Calculated properties

| compound | symmetry | system | functional | remark | calculated Eg (direct) [eV] | expt. |
|---|---|---|---|---|---|---|
| BaSeS₃ | P2₁/m | - | PBEsol+D3(BJ) | - | 0.836 | - |
| boron arsenide | P6₃/mmc | 2D slab, 2-layer-thick film | rev-vdW-DF2 | - | 0.333 | bulk BAs (zinc blende, F-43m): smallest direct gap 4.12 eV (300 K, spectroscopic ellipsometry) |
| (112̄0) Sc₃AlN₄ surface | R3̄m | 6.3 Å thick film | PW91 | - | 1.503 | - |
| (010) MgZnF₄ surface | Cmmm | 13.5 Å thick film | HSE06@PBE | - | 6.378 | - |
| 3R-tungsten disulfide | R3m | - | LDA | - | 1.829 | smallest direct gap 2.06 eV (3R, 77 K, A exciton transition energy, exciton binding not added) |
| (112̄0) sodium lanthanum oxide surface | R3̄m | 7.2 Å thick film | HSE06@PBE | - | 3.857 | - |
| MgSn3O4 | I4mm | sheet, 1 layer | r2SCAN+D3(BJ) | - | 2.928 | - |
| GeS | R3m | (11-20) surface, 11.3 Å film | PBEsol | - | 0.787 | bulk GeS (Pnma): smallest direct gap 1.6 eV (single crystal, room-temperature absorption) |
| (100) Cd₃Hg₂Se₅ surface | I4̄m2 | 4.3 Å thick film | LDA | - | 1.731 | - |
| (010) SnGeO₄ surface | Cmmm | 13.3 Å thick film | HSE06 | - | 2.327 | - |
| xenotime-type scandium phosphate | - | - | PW91 | - | 4.697 | - |
| Cd₂Zn₃S₃Te₂ | R3m | - | r2SCAN+D4 | doubtful: the gap is so narrow that the bands may be crossed or inverted | 0.066 | - |
| (100) rutile germanium dioxide surface | - | 13.3 Å thick film | HSE06@PBE | - | 3.730 | bulk GeO2 (rutile, P42/mnm): band gap 4.68 eV |
| InGaAlAs3 | Cm | (010) surface, 8.3 Å film | HSE06@PBE | - | 1.839 | - |
| berndtite (tin disulfide) | P3̄m1 | 2D slab, 3-layer-thick film | rVV10 | - | 1.534 | bulk SnS2 (P-3m1): smallest direct gap 2.88 eV (optical measurement) |
| BiSbSe₂Te | R3m | 2D slab, 2-layer-thick film | PBE+D3(BJ) | - | 0.588 | bulk BiSbSe2Te (tetradymite solid solution, R-3m): band gap 0.3 eV (77 K, scanning tunneling spectroscopy) |